formula  space group  case  method  result  experiment
Ir$_3$Mn  P6$_3$/mmc, no. 194  -  r²SCAN  maximum local magnetic moment 3.32 μB; magnetisation μ$_{0M}$ 0.00 T; Fermi-level spin polarization magnitude 0.00 %; energy of the lowest non-ferromagnetic order relative to the ferromagnetic state -98 meV per magnetic atom  -
Ti$_2$CaO$_4$  Cmcm, no. 63  -  GGA-PBEsol  ρ$_{calc}$ 4.52 g/cm3; formation energy with respect to competing phases 25 meV atom⁻¹; DOS at the Fermi level 0.36 per eV per atom  -
GaV$_2$N MAX phase  -  (10$\bar{1}$0) facet  r²SCAN  surface energy γ 1.56 J/m^2  -
AlRb$_2$H$_5$  P4/mmm, no. 123  -  r²SCAN  total magnetic moment per atom 0.00 μ_B/atom  -
ordered CaTe$_{0.25}$S$_{0.75}$  Pm$\bar{3}$m, no. 221  -  r²SCAN  bulk elastic modulus 53 GPa  -
MnZrO3  R3c  -  r²SCAN+U  ρ$_{calc}$ 5.28 g/cm3; formation energy with respect to competing phases 28 meV atom⁻¹  -
Sc$_2$NF  R$\bar{3}$m, no. 166  -  r²SCAN  average volume per atom 12.3 Å3/atom  -
sulvanite-type NbCu$_3$S$_4$  -  -  derived from the RPA on formation and cohesion (on r²SCAN's orbitals)  RPA formation energy per S atom -1.35 eV  -
Mn3Pd5  Cmmm  -  r²SCAN  modulus of elasticity in shear 63 GPa; Young's modulus E 166 GPa  -
CoC5H5O4NS·3H2O  P21  -  r²SCAN+rVV10  modulus of elasticity in shear 11 GPa; Young's modulus E 30 GPa  -
FeN  F$\bar{4}$3m, no. 216  -  r²SCAN  bulk elastic modulus 168 GPa  FeN (P63/mmc): bulk modulus 185 GPa (single crystal, single-crystal synchrotron XRD in a diamond anvil cell)
Ba4Ir2O9  P321  -  r²SCAN  ρ$_{calc}$ 7.15 g/cm3; formation energy with respect to competing phases 0 meV atom⁻¹; cohesion energy 5.30 eV per atom  -
bct Fe$_3$B  -  (100) facet  r²SCAN  surface energy γ 2.63 J/m^2  -
Li$_2$GeVO$_5$  P4/nmm, no. 129  -  r²SCAN  calculated direct band gap 1.56 eV  -
GaPdY  Pnma, no. 62  -  r²SCAN  ρ$_{calc}$ 7.48 g/cm3; formation energy with respect to competing phases -44 meV atom⁻¹; cohesion energy 4.64 eV per atom; DOS at the Fermi level 0.56 per eV per atom  -
half-Heusler RhScTe  -  -  r²SCAN+rVV10  average volume per atom 20.4 Å3/atom  -
CoSc$_2$  I4/mcm, no. 140  -  PBEsol+DMFT at 600 K with a fixed double counting, paramagnetic  DMFT bandgap E$_g$ in the PM phase 0.0 eV; DMFT quasiparticle mass enhancement m*/m$_b$ 1.10; coefficient of the T-linear electronic heat capacity per formula unit in DMFT 9.4 mJ/(mol K²); maximum root-mean-square z component of the instantaneous local moment in DMFT 1.41 μB; largest persistent on-site moment along one axis in the paramagnetic DMFT solution 0.10 μB  -
BiGd$_3$O$_3$  C2/m, no. 12  -  r²SCAN  calculated E$_g$ 0.58 eV  -
AgNa$_2$As  Cmcm, no. 63  -  HSE  calculated direct band gap 1.24 eV  -
cristobalite-like GeSe2  I-42d  -  AFQMC on cohesion (with the RPA's size correction)  auxiliary-field QMC cohesive energy E$_{coh}$ 3.39 eV per atom; correlation fraction of the cohesive energy (E$_{coh}$^corr/E$_{coh}$) 52.3 %  GeSe2 (phase not stated): cohesive energy 3.14 eV per atom (heats of formation)
TiGeSi  Cmcm, no. 63  -  r²SCAN  ρ$_{calc}$ 5.42 g/cm3; formation energy with respect to competing phases 83 meV atom⁻¹; cohesion energy 4.86 eV per atom; DOS at the Fermi level 0.28 per eV per atom  -
Cu$_3$Pt$_4$Mn  R$\bar{3}$m, no. 166  -  r²SCAN  average volume per atom 14.0 Å3/atom  -
Hf$_3$Se$_4$  P6$_3$/m, no. 176  (21$\bar{3}$0) facet  r²SCAN  surface energy γ 0.76 J/m^2  -
tetragonal Ag2BeSiTe4  I-4  -  a photovoltaic cell's simulation (drift-diffusion, with HSE06's gap and AMSET on r²SCAN's bands)  PCE under a 520 nm laser 42.1 %; fill factor under 520 nm laser illumination 85 %; J$_{sc}$/P$_{in}$ (520 nm laser) 417 mA/W; V$_{oc}$ under 520 nm laser irradiation 1.18 V  -
TiPb$_3$O$_5$  Pmmn, no. 59  -  HSE  calculated E$_g$ 3.38 eV  -
Ta$_2$O$_5$  C2, no. 5  -  r²SCAN  total magnetic moment per atom 0.00 μ_B/atom  -
ordered In$_{0.2}$Al$_{0.8}$Sb  I$\bar{4}$, no. 82  light: sun, lifetime: 1, gap: HSE06, bands: semilocal  a photovoltaic cell's simulation (drift-diffusion, with HSE06's gap and AMSET on r²SCAN's bands)  photovoltaic efficiency η in sunlight 13.0 %; V$_{oc}$ under sunlight 0.80 V; short-circuit photocurrent normalised to incident solar power 207 mA/W; solar cell fill factor in sunlight 79 %  -
Ti2Ni-type CoHf$_2$  -  -  r²SCAN  ρ$_{calc}$ 12.91 g/cm3; formation energy with respect to competing phases 85 meV atom⁻¹; cohesion energy 6.01 eV per atom; DOS at the Fermi level 0.80 per eV per atom  -
Co$_4$ZrSc$_5$  Cm, no. 8  -  r²SCAN  calculated E$_g$ 0.00 eV  -
CuZr$_2$Si  Pmn2$_1$, no. 31  -  r²SCAN  average volume per atom 17.9 Å3/atom  -
AlScTe$_3$  Ama2, no. 40  -  r²SCAN+rVV10  total magnetic moment per atom 0.00 μ_B/atom  -
Li5Ni5Sn2O12  C2  -  r²SCAN+U  heat of formation -1.72 eV per atom  -